PBEsol gives CrPt2Al4 (space group R-3m, #166) a volume of 15.1 Å³ per atom.
SevenNet-0 (machine-learned potential) gives FePtAl2 (space group P4/mmm, #123) a formation energy of -0.77 eV per atom.
SevenNet-0 (machine-learned potential) gives AgAu2InSb2 (space group P-4m2, #115) (remark: doubtful: it relaxed to a cell whose proportions differ from the given one's by over 8%) a volume of 24.6 Å³ per atom.
PBEsol predicts that K3TaSeTe3 (space group R3m, #160) (uniaxial ε_[0001] = +1%, ε⊥ = 0) has a hole mass (harmonic mean over directions) of 0.648 m_e, an energy relative to the unstrained cell of 0.258 meV/atom and a uniaxial stress, positive in tension of 0.252 GPa.
HSE06 gives MnNi2Al3 (space group P4/mmm, #123) (remark: not the ground state) a magnetic moment of 0.62 μB per atom.
MACE-MPA-0 (machine-learned potential) predicts that GdScP2 (space group R-3m) (remark: without LO-TO splitting) has a highest zone-center phonon of 309 cm⁻¹.
PET-OMAD-S (machine-learned potential) predicts that MoWSi2C4 (space group P3m1) has an elastic constant C44 of 61.88 GPa, a Poisson's ratio (Hill average) of 0.331, a longitudinal speed of sound in a polycrystal of 7.012 km/s, a transverse speed of sound in a polycrystal of 3.525 km/s and an elastic Debye temperature of 522.0 K.
DSH gives YLuH2O2S2 (space group Pm, #6) ((001) plane strained biaxially by +2.4%) (remark: doubtful) a refractive index at 193 nm of 2.878.
EAM (force field) gives PtCoCu2Al6 (space group P3m1, #156) a volume of 15.8 Å³ per atom.
HSE06 gives GdIn2 (space group P6/mmm, #191) a magnetic moment of 2.42 μB per atom.
CHGNet 0.3.0 (machine-learned potential) predicts that SrCuO2 (space group Cmcm, #63) (uniaxially strained by -2.4% along [001]) has a volume of 14.5 Å³ per atom.
PBEsol gives Ga4P3Bi (space group I-42m, #121) a lowest optical phonon at the zone centre (negative if imaginary) of 65.33 cm⁻¹, an onset of strong absorption (10 per μm) of 1.627 eV, a reflectance at 589 nm of 43.94 %, a refractive index at 589 nm of 4.491, an extinction coefficient at 589 nm of 1.375 and a refractive index at 193 nm of 1.075.
vdW-DF gives ZrSnSe4 (space group P2/m, #10) a density of states within about 0.2 eV of the Fermi level of 0.244 states/eV per atom.
r²SCAN predicts that CrFePt6 (space group P4/mmm, #123) ((110) plane strained biaxially by -0.8%) has a magnetic moment of 1.01 μB per atom.
MACE-MPA-0 (machine-learned potential) gives WTiSn2Se8 (space group C2/m, #12) ((001) plane strained biaxially by +1%) an energy relative to the unstrained cell of 0.868 meV/atom and a mean in-plane stress, positive in tension of 0.524 GPa.
r²SCAN+SOC predicts that Fe4Co3Mn (space group Pmmm, #47) has a density of states within about 0.2 eV of the Fermi level of 0.838 states/eV per atom, a largest spin moment on one atom of 3.179 μB and a largest orbital moment on one atom, in size of 0.079 μB.
PBEsol predicts that Al8As7Sb (space group R3, #146) has a lowest optical phonon at the zone centre (negative if imaginary) of 75.49 cm⁻¹, an onset of strong absorption (10 per μm) of 1.666 eV, a reflectance at 589 nm of 45.75 %, a refractive index at 589 nm of 4.806, an extinction coefficient at 589 nm of 1.315 and a refractive index at 193 nm of 0.935.
vdW-DF-C09 predicts that CaPtGa6 (space group P4/mmm, #123) ((001) plane strained biaxially by -1%) has a density of states within about 0.2 eV of the Fermi level of 0.292 states/eV per atom.
PBEsol predicts that BaAu2Si (space group P6_3/mmc, #194) has a volume of 23.9 Å³ per atom.
rVV10 predicts that C20H18 (space group C2, #5) ((001) plane strained biaxially by +3.6%) has a hole mass (harmonic mean over directions) of 3.147 m_e, an energy relative to the unstrained cell of 0.679 meV/atom and a mean in-plane stress, positive in tension of 0.309 GPa.
r²SCAN predicts that Ti3NiS6 (space group R-3, #148) (uniaxially strained by +3% along [1-100]) has a mean transverse strain of -0.622 %.
r²SCAN predicts that InBi (space group P-6m2) has a volume of 29.8 Å³ per atom. Measurements on InBi (P4/nmm) find a volume of 29.88 Å³/atom (diffraction).
r²SCAN predicts that Ta2V2Cr7WMo4 (space group I-42m) has a formation energy of 0.16 eV per atom.
EAM (force field) predicts that CuNi5Al2 (space group I4/mmm, #139) has a lowest optical phonon at the zone centre (negative if imaginary) of 89.43 cm⁻¹.
BEEF-vdW gives 1T'-TaTe2 a density of states within about 0.2 eV of the Fermi level of 0.395 states/eV per atom.
r²SCAN predicts that RuWO5 (space group Amm2) has a lattice constant a of 3.736 Å, a lattice constant b of 3.922 Å, a lattice constant c of 12.35 Å, a density of 6.696 g/cm³, a mean distance to the nearest neighbour of 1.882 Å and a shortest distance from Ru to its first shell of neighbours of 1.868 Å.
HSE06 gives Ag2AlInSTe3 (space group P1, #1) a calculated band gap of 1.58 eV.
r²SCAN gives UNi2P2O10 (space group P-1, #2) a transverse speed of sound in a polycrystal of 2.890 km/s and an elastic Debye temperature of 416.6 K.
r²SCAN predicts that HfFe2Pd9 (space group P4/mmm) has a density of states within about 0.4 eV of the Fermi level of 0.613 states/eV per atom, a spin polarisation near the Fermi level of -29.14 % and a largest spin moment on one atom of 3.553 μB.
rVV10 predicts that C22H18O2 (space group P-1, #2) has a lattice constant a of 8.080 Å, a lattice constant b of 9.385 Å, a lattice constant c of 10.54 Å, a density of 1.381 g/cm³, a mean distance to the nearest neighbour of 1.148 Å and a shortest distance from C to its first shell of neighbours of 1.087 Å. In the lab, C22H18O2 (P-1) shows a = 8.128, b = 9.465, c = 10.758 Å (single crystal, 100 K, single-crystal X-ray diffraction, on the paper's own axes).
MACE-MPA-0 (machine-learned potential) predicts that Nb4VC3 (space group P6_3/mmc, #194) has a shear modulus (Hill average) of 71.07 GPa, a Young's modulus (Hill average) of 194.9 GPa, an elastic constant C11 of 373.1 GPa, an elastic constant C12 of 238.2 GPa, an elastic constant C13 of 173.8 GPa and an elastic constant C33 of 362.9 GPa.
PBEsol+DMFT predicts that Ni2W2Si3Ge (space group P4mm, #99) (+1.5% [100]/[001] shear strain) has a largest lasting moment of a d shell in the paramagnet of 0.054 μB, a largest instantaneous moment of a d shell of 0.971 μB and a mass enhancement of the quasiparticles of 1.056.